DFT results

red bronze KMo3O9 (C2/m) by vdW-DF2 -> lattice parameter along the a axis 14.889 Å, unit cell dimension b 7.782 Å, c-axis lattice parameter 6.557 Å, β angle 92.94 deg
cubic CeO₂ by DFT (LDA) -> TO phonon frequency at Γ 293 cm⁻¹; vs lab value: zone-centre TO phonon 275 cm⁻¹ (F1u mode)
tetragonal PbO (#129) by PBE0 -> cell volume per atom 22.1 Å³ per atom; vs lab value: volume 19.83 Å³/atom (295 K, diffraction)
CaI2 (P-3m1) by r²SCAN+D3 -> lattice parameter along the a axis 4.475 Å, c-axis lattice parameter 7.000 Å; vs lab value: a = 4.48, c = 6.96 Å (diffraction)
B2 HfRh by PBE+D3 -> cell volume per atom 17.0 Å³ per atom; vs lab value: volume 16.80 Å³/atom (diffraction)
c-BAs by DFT-PBE -> stiffness matrix element C33 267 GPa, stiffness matrix element C44 145 GPa, stiffness matrix element C66 145 GPa; vs lab value: C44 149 GPa (cubic, single crystal, 298 K)
xenotime YPO₄ by hybrid DFT (HSE06) (remark: the highest polar mode's) -> TO phonon frequency at Γ 1074 cm⁻¹
chalcopyrite MnGeP₂ by optB86b-vdW (remark: in its own antiferromagnetic order) -> magnetic moment 0.00 μ_B/atom
W5B21 (P63/m) by DFT-PBEsol -> enthalpy of formation -0.25 eV per atom
cubic MnV₂O₄ (#227) by r²SCANh -> calculated minimum vertical gap between the valence and conduction bands 1.89 eV
Y₃Al₅O₁₂ garnet, on the r2SCAN structure by DD-RSH-CAM with spin-orbit coupling -> calculated band-gap energy 8.09 eV; vs lab value: band gap 6.5 eV
triclinic Cs₂In₂(Te₄O₁₀)(TeO₃)₂ (#2) by revPBE -> lattice parameter along the a axis 5.942 Å, unit cell dimension b 8.368 Å, c-axis lattice parameter 11.612 Å, lattice angle α 78.68 deg, β angle 89.91 deg, unit cell angle ∠(a, b) 73.39 deg
orthorhombic LiClO₄ (#62) by MACE-MPA-0 (a learned potential that was trained on PBE), at its own relaxed structure and not DFT's -> cell volume per atom 12.8 Å³ per atom; vs lab value: volume 11.91 Å³/atom (173 K, diffraction)
orthorhombic CrCl₂ (#58) by rVV10 -> cell volume per atom 22.4 Å³ per atom; vs lab value: volume 22.88 Å³/atom (diffraction)
calcite-type GaBO₃ by RPBE -> cell volume per atom 9.2 Å³ per atom; vs lab value: volume 8.53 Å³/atom (100 K, diffraction)
tetragonal EuIr₂Si₂ (#139) by r²SCAN0 -> Debye temp. 388 K; vs lab value: Debye temperature 270 K (single crystal, calorimetric, low-temperature specific heat)
rock salt LaTe by HSEsol -> bulk modulus K 65 GPa; vs lab value: bulk modulus 60.6 GPa
B19 MoPt by BEEF-vdW -> lattice parameter along the a axis 4.517 Å, unit cell dimension b 2.761 Å, c-axis lattice parameter 4.985 Å; vs lab value: a = 4.475, b = 2.729, c = 4.914 Å (on the paper's own axes)
ZnO by r²SCAN+D3 -> bulk modulus K 154 GPa; vs lab value: bulk modulus 143.58 GPa (wurtzite, single crystal, 293 K, adiabatic, Hill average, ultrasonic pulse)
tetragonal ErAu₂ (#139) by rVV10 -> enthalpy of formation -0.90 eV per atom
orthorhombic Ba₂TiGe₂O₈ (#35) by r²SCAN+rVV10 -> calculated minimum vertical gap between the valence and conduction bands 4.51 eV
defect chalcopyrite HgIn₂Se₄, on the r2SCAN+rVV10 structure by hybrid DFT (HSE06) -> calculated minimum vertical gap between the valence and conduction bands 1.45 eV; vs lab value: band gap 1.58 eV (experimental column of Table 2)
Be (P63/mmc) by PBEsol, at 300 K with vibrations, on the crystal relaxed again in that -> cell volume per atom 8.0 Å³ per atom; vs lab value: volume 8.11 Å³/atom (diffraction)
rhombohedral Bi₂MnTe₄ (#166) by PBE0 -> enthalpy of formation -0.39 eV per atom
zircon-type LuVO4 (I41/amd) by r²SCAN+D4 (remark: the highest polar mode's) -> TO phonon frequency at Γ 833 cm⁻¹
Ba2GdNbO6 (I4/m) by B3LYP -> static ε_r 53.6; vs lab value: static permittivity 40 (Hakki-Coleman resonator)
orthorhombic ErSi (#63) by r²SCAN0 -> cell volume per atom 20.6 Å³ per atom; vs lab value: volume 20.49 Å³/atom (diffraction)
B2 TlCl by r²SCAN+D4 -> TO phonon frequency at Γ 49.3 cm⁻¹; vs lab value: zone-centre TO phonon 63.71 cm⁻¹
alpha-WCl₆ by r²SCAN+D3 -> cell volume per atom 25.6 Å³ per atom; vs lab value: volume 25.50 Å³/atom (diffraction)
zinc-blende BP (F-43m) by DFT (r2SCAN) -> enthalpy of formation -0.48 eV per atom; vs lab value: formation enthalpy -115.5 kJ/mol (298 K, fluorine combustion calorimetry)
monoclinic Na₂Ti₆O₁₃ (#12) by rVV10 -> cell volume per atom 12.5 Å³ per atom; vs lab value: volume 12.20 Å³/atom (diffraction)
rock salt LiH by rVV10 -> enthalpy of formation -0.49 eV per atom; vs lab value: formation enthalpy -90.5 kJ/mol (298.15 K)